Calculated properties

LiBiTi2O6 (P4mm) was studied in vdW-DF3-opt1 (remark: doubtful: the cell is unstable against strain in DFT), where its bulk modulus equals 77 GPa. Within r2SCAN, BaLa (P-3m1) is found to have a volume of 48.6 Å³/atom. Within LAK, Sn2MoSiO6 (R3, #146) (remark: doubtful: it includes the strain energy of another functional's geometry) is found to have a formation energy of -2.01 eV/atom. TiPt2S2Se4 (P3m1, #156) (at 2 GPa) was studied in LDA, where its volume equals 18.4 Å³/atom. Ti2Si3C5 (I-4m2) was studied in HSE06, where its calculated band gap equals 1.07 eV. Within PBEsol, Ca2N2F (C2/c) is found to have a density of states within about 0.2 eV of the Fermi level of 0.276 states/eV per atom. Mg3Pd4In2 (P-3m1, #164) was studied in r2SCAN, where its volume equals 17.0 Å³/atom. CuAuSn (P4/nmm, #129) was studied in r2SCAN, where its volume equals 19.4 Å³/atom. YCd2PO6 (R-3, #148) was studied in HISS, where its mean electron effective mass equals 0.38 m_e. Within LDA, Zr5Ru (Cmmm, #65) is found to have a density of states within about 0.2 eV of the Fermi level of 1.134 states/eV per atom. VPt2S6 (C2/m) was studied in r2SCAN+D3(BJ), where its density equals 6.060 g/cm³, its mean distance to the nearest neighbour equals 2.383 Å, its lattice constant a equals 11.39 Å, its lattice constant b equals 3.458 Å, its lattice constant c equals 9.768 Å and its β of the conventional cell equals 115.5 °. Within revTPSS, Hf4N (Pm-3m, #221) (-1.5% uniaxial strain along [001]) is found to have a density of states within about 0.2 eV of the Fermi level of 0.861 states/eV per atom, an energy relative to the unstrained cell of 2.475 meV/atom and a uniaxial stress, positive in tension of -3.013 GPa. Within HISS+SOC, Pb2Hg4Se3S3 (P1, #1) (remark: doubtful: it relaxed to a cell whose proportions differ from the given one's by over 8%) is found to have a calculated band gap of 2.23 eV. HfPt2S6 (R-3, #148) was studied in r2SCAN+D3(BJ), where its mean electron effective mass equals 1.06 m_e. Within HSE06, Ba2CaWO6 (Fm-3m) is found to have a calculated band gap of 4.32 eV. Measurements on Ba2CaWO6 (I4/m) find an optical gap of 3.6 eV (at room temperature, from the onset of optical absorption). Within PBEsol, MgZnCd2S2Se2 (Pm, #6) is found to have a volume of 24.3 Å³/atom. MgLa2HfO6 (R3, #146) was studied in PBEsol, where its calculated band gap equals 4.35 eV. Within HSEsol, Nb2VAu9 (P-3m1) is found to have a calculated band gap of 0.00 eV. Ga2Al2P3Sb (Cmm2, #35) was studied in LDA, where its formation energy equals -0.38 eV/atom. TaPt5 (Cmmm, #65) (at 2 GPa) was studied in EAM (force field), where its lowest optical phonon at the zone centre (negative if imaginary) equals 82.25 cm⁻¹. BeCd2Se3 (Cc, #9) was studied in DD-r2SCANH, where its calculated band gap equals 2.67 eV. Be5CdTe6 (P31m) was studied in r2SCAN+D3(BJ)-ATM+SOC, where its calculated band gap equals 2.08 eV. Within HISS, BaAgGaSn2 (I4mm) is found to have a density of states within about 0.2 eV of the Fermi level of 0.185 states/eV per atom. Within MS2, Ta3Ir2In3 (P-62m) is found to have a density of states within about 0.2 eV of the Fermi level of 0.545 states/eV per atom. Within MACE-MPA-0 (machine-learned potential), HfZr2N (C2, #5) (-0.5% uniaxial strain along [100]) is found to have an energy relative to the unstrained cell of 0.230 meV/atom and a uniaxial stress, positive in tension of -0.823 GPa. TaV3C2N2 (P3m1, #156) was studied in PET-OMAD-S (machine-learned potential), where its volume equals 9.3 Å³/atom. Within HSE06, Mg6SO3Se2 (P1, #1) is found to have a formation energy of -1.93 eV/atom. Y4In3GaSe2 (Pm, #6) was studied in r2SCAN, where its lowest optical phonon at the zone centre (negative if imaginary) equals 56.97 cm⁻¹. Ca3Ti2O7 (I4/mmm) was studied in PBEsol, where its elastic constant C33 equals 296.9 GPa, its elastic constant C44 equals 82.46 GPa, its Poisson's ratio (Hill average) equals 0.262, its longitudinal speed of sound in a polycrystal equals 8.663 km/s, its transverse speed of sound in a polycrystal equals 4.918 km/s and its elastic Debye temperature equals 713.2 K. Ru2Cu2Zn3Cd (Fmmm, #69) (-1% biaxial strain in the (001) plane) was studied in PBEsol, where its volume equals 13.4 Å³/atom. Within PBEsol, Na2TlPS4 (I-42m, #121) is found to have a formation energy of -0.72 eV/atom. Within AM05, Pt4NbV3 (I4/mmm, #139) is found to have a density of states within about 0.2 eV of the Fermi level of 0.697 states/eV per atom.